Simulation summary

Within PW91, L12 AuCu3 (Pm-3m) is found to have a density of states within about 0.2 eV of the Fermi energy of 0.262 states/eV per atom.
Pt₃Ni₂Ge₂Si₃ (Cmmm, #65) (8 GPa) was studied in GGA-PBE, where its density of states within about 0.2 eV of the Fermi energy equals 0.412 states/eV per atom.
Within PW91, Ti₃Co₃Ge₂Si (P6̄2m, #189) is found to have a density of states within about 0.2 eV of the Fermi energy of 0.824 states/eV per atom, a spin polarization P close to the Fermi level of 4.62 % and a maximum local spin moment of 0.098 μ_B.
Within DFT-LDA, Ga3AlN2As2 (P-4m2) (remark: doubtful) is found to have a density of states within about 0.2 eV of the Fermi energy of 0.013 states/eV per atom.
IrCuAl₃ (P3m1, #156) (in the unit cell of NiCuAl₃) was studied in GGA-PBEsol, where its density of states within about 0.2 eV of the Fermi energy equals 0.191 states/eV per atom.
Within GGA-PBE, A15 Nb₃Ir is found to have a density of states within about 0.2 eV of the Fermi energy of 0.663 states/eV per atom.
Within GGA-PBE, CoCuAl3 (P3m1) (+2% biaxial strain in the (11-20) plane) is found to have a density of states within about 0.2 eV of the Fermi energy of 0.280 states/eV per atom.
L10 NiFe (P4/mmm, #123) (uniaxial strain ∥ [001]: -0.75%) was studied in DFT-LDA, where its density of states within about 0.2 eV of the Fermi energy equals 0.701 states/eV per atom, its mean magnitude of the group velocity on the Fermi surface equals 4.064 10⁵ m/s, its spin polarization P close to the Fermi level equals -34.99 % and its maximum local spin moment equals 2.559 μ_B. As measured, unstrained NiFe (alloy, Fm-3m) has an ordered moment of 2.6 μB (for Fe, neutron diffuse scattering).
cubic Laves phase LaAl₂ (1.5 GPa) was studied in revPBE, where its density of states within about 0.2 eV of the Fermi energy equals 0.607 states/eV per atom.
SrCo₂ZrO₆ (P4/mmm, #123) (9 GPa) was studied in GGA-PBEsol (remark: doubtful), where its density of states within about 0.2 eV of the Fermi energy equals 0.377 states/eV per atom.
ordered Zr₀.₅Ti₀.₅Si (Pmmn, #59) was studied in PW91, where its density of states within about 0.2 eV of the Fermi energy equals 0.399 states/eV per atom.
hexagonal HfB₂ (uniaxial strain ∥ [0001]: -1.6%) was studied in GGA-PBEsol, where its density of states within about 0.2 eV of the Fermi energy equals 0.102 states/eV per atom, its strain energy per atom equals 3.468 meV per atom and its uniaxial normal stress (compression negative) equals -6.974 GPa.
ZrVO₄ (P3̄m1, #164) was studied in LDA (VWN), where its density of states within about 0.2 eV of the Fermi energy equals 0.462 states/eV per atom, its spin polarization P close to the Fermi level equals 99.95 % and its maximum local spin moment equals 0.998 μ_B.
A sheet of Ta2NiSe5 was studied in GGA-PBE, where its density of states within about 0.2 eV of the Fermi energy equals 0.204 states/eV per atom.
Within SCAN, PtNiGeSi (Pmn2₁, #31) is found to have a density of states within about 0.2 eV of the Fermi energy of 0.300 states/eV per atom.
CoNiCuAl3 (Amm2) was studied in LAK, where its density of states within about 0.2 eV of the Fermi energy equals 0.385 states/eV per atom.
Within GGA-PBEsol, HfZrTiN₃ (P3m1, #156) (+2.4% [112̄0] uniaxial strain, lateral dimensions fixed) is found to have a density of states within about 0.2 eV of the Fermi energy of 0.352 states/eV per atom, a strain energy per atom of 8.824 meV per atom and a uniaxial normal stress (compression negative) of 10.87 GPa.
ZrNb3C4 (R-3m) (+3% biaxial strain in the (0001) plane) was studied in GGA-PBEsol, where its density of states within about 0.2 eV of the Fermi energy equals 0.361 states/eV per atom.
NaLiBa6N2 (P-6m2) (+2% biaxial strain in the (0001) plane) was studied in RPBE, where its density of states within about 0.2 eV of the Fermi energy equals 0.679 states/eV per atom, its strain energy per atom equals 3.969 meV per atom and its average in-plane stress (tensile positive) equals 0.744 GPa.
Ni2Ge (P63/mmc) (at 10 GPa) was studied in GGA-PBE (remark: doubtful: the average over energy may be far from the value at the Fermi level itself, and can even change the other way), where its density of states within about 0.2 eV of the Fermi energy equals 0.592 states/eV per atom.
TiTaS₃Te (P3m1, #156) was studied in DFT-LDA, where its density of states within about 0.2 eV of the Fermi energy equals 0.734 states/eV per atom.
Within GGA-PBEsol, fcc Ni is found to have a density of states within about 0.2 eV of the Fermi energy of 1.648 states/eV per atom, a mean magnitude of the group velocity on the Fermi surface of 2.845 10⁵ m/s, a spin polarization P close to the Fermi level of -79.27 %, a Voigt–Reuss–Hill shear modulus of 105.9 GPa, a VRH Young's modulus of 275.1 GPa and an elastic constant C44 of 147.9 GPa. Measurements on it find a shear modulus of 76 GPa (electroformed), a Young's modulus of 200 GPa (fcc, 298 K) and a C44 of 124.7 GPa (single crystal, 293 K, adiabatic).
Mo₂RuCo (P4/mmm, #123) was studied in GGA-PBE, where its density of states within about 0.2 eV of the Fermi energy equals 0.976 states/eV per atom and its mean magnitude of the group velocity on the Fermi surface equals 4.406 10⁵ m/s.
HfZrWNb2N5 (Imm2) was studied in GGA-PBE, where its density of states within about 0.2 eV of the Fermi energy equals 0.350 states/eV per atom.